(110)-oriented B2 MgAu surface, 6.9 Å thin film / GGA-PBE (remark: doubtful) / electronic density of states near the Fermi level (within about 0.2 eV) 0.336 states/eV per atom
Bi2OS2 in P4/nmm / HSE06@PBE / theoretical energy band gap 1.2 eV; vs measured: band gap = 0.99 eV (tetragonal layered, CeOBiS2 type, powder, diffuse reflectance)